formula  symmetry  case  functional  remark  result  measured
AgNbS$_3$  R3c, No. 161  uniaxial [1-100] strain of +2.4%  MACE-MPA-0+D3(BJ) (machine-learned potential)  -  average volume per atom 19.6 Å3/atom  -
Sn2GeSi3N8  Pm  -  PBE+D3  -  computed E$_g$ (direct) 2.067 eV  -
BaB$_6$  Pm-3m, No. 221  -  PBEsol  -  average volume per atom 11.0 Å3/atom  volume 11.11 Å³/atom (diffraction)
HfSi$_2$N$_4$  Cc, No. 9  -  HSE06  -  computed energy gap 3.00 eV  -
CoAgAl$_2$  P4/mmm, No. 123  in the CoCuAl$_2$ lattice  PBE  -  DOS within ~0.2 eV of E$_F$ 0.361 states/eV per atom; mean Fermi velocity ⟨v$_F$⟩ 6.076 10⁵ m/s; spin polarization near E$_F$ -10.27 %; maximum site-projected spin moment 0.518 Bohr magnetons  -
ScN  P6$_3$/mmc, No. 194  10 GPa  PBEsol  without LO-TO splitting  top zone-centre optical mode 553 cm⁻¹  ScN (Fm-3m): highest zone-centre phonon 340.7 cm⁻¹ (film, spectroscopic ellipsometry)
Fe3NiN  Pm-3m  at 1.5 GPa  SCAN  -  density of states at the Fermi energy 0.692 states/eV per atom; spin polarization near E$_F$ -71.86 %; maximum site-projected spin moment 2.653 Bohr magnetons  -
Mg$_2$Ni$_3$P  R-3m, No. 166  uniaxial [0001] strain of +0.5%  PBE  -  average volume per atom 13.0 Å3/atom  -
BaSrRuTiO6  F-43m  -  MACE-MPA-0 (machine-learned potential)  -  average volume per atom 12.9 Å3/atom  -
trigonal Mg$_3$Sb$_2$  -  in the Mg$_3$Bi$_2$ lattice  AM05  -  computed energy gap 0.00 eV  unstrained Mg3Sb2 (hexagonal, P-3m1): band gap 0.82 eV
FeNiB$_2$  Amm2, No. 38  -  PBEsol  -  magnetic moment per atom 0.23 Bohr magnetons per atom  -
rhombohedral Sb  R-3m  +4.5% shear strain between [0001] and [1-100]  PET-OMat-S (machine-learned potential)  without LO-TO splitting  top zone-centre optical mode 149 cm⁻¹  unstrained Sb (R-3m): highest zone-centre phonon 155.8 cm⁻¹ (single crystal, 7 K, femtosecond pump-probe reflectivity)